revPBE run on LiMg₂Pt [R3̄m], palladium at the platinum position, 25% Pd-doped, under +2% (111) epitaxial strain finished: D(E) averaged from about 0.4 eV below to about 0.4 eV above EF = 0.372 states/eV per atom
PET-MAD-S 1.6 (machine-learned potential) run on PtAgCu2 [Pmm2], (110) surface, 8.8 Å film finished: specific surface energy = 1.33 J/m^2
HSEsol run on zircon-type scandium(III) phosphate finished: calculated width of the largest electronic gap close to EF = 6.549 eV, calculated ε(lowest unoccupied) − ε(highest occupied) = 6.549 eV; vs experiment: optical gap 7.5 eV (powder, exciton peak in VUV luminescence excitation spectrum)
PBE+D3(BJ) run on CaAg (100) surface [Cmcm], thickness t = 8.2 Å finished: specific surface energy = 0.94 J/m^2
PET-MAD-S 1.6 (machine-learned potential) run on Hf₂Zr₂N₃ (112̄0) surface [R3m], thickness t = 4.8 Å finished: specific surface energy = 2.50 J/m^2
PBEsol run on transjordanite (dinickel phosphide), (101̄0) slab, thickness t = 5.0 Å finished: D(E) averaged from about 0.2 eV below to about 0.2 eV above EF = 0.563 states/eV per atom
r2SCAN run on Ca3GeN [Pm-3m] finished: incompressibility = 61 GPa
LDA run on Ta₂Nb₃Mo [P3̄m1] finished: D(E) averaged from about 0.4 eV below to about 0.4 eV above EF = 1.064 states/eV per atom
r2SCAN run on MnFe5 [P2/m], (100) surface, 7.2 Å film finished: D(E) averaged from about 0.2 eV below to about 0.2 eV above EF = 0.758 states/eV per atom, near-EF spin polarization = -36.59 %, largest local spin magnetic moment μ_spin = 2.973 μB
SevenNet-l3i5 (machine-learned potential) run on marcasite-type FeSe2 [Pnnm], (010) surface, 11.6 Å film finished: specific surface energy = 0.88 J/m^2
PBE run on WMoSi₄ [Cmmm], neutral antisite silicon on the molybdenum sublattice, 36-site supercell finished: avg. 1NN radial relaxation around the defect (+ outward, − inward) = 0.032 Å, maximum host-atom displacement = 0.049 Å
LDA run on YTi₂Ga₄ (101) surface [I4/mmm], thickness t = 4.2 Å finished: specific surface energy = 1.70 J/m^2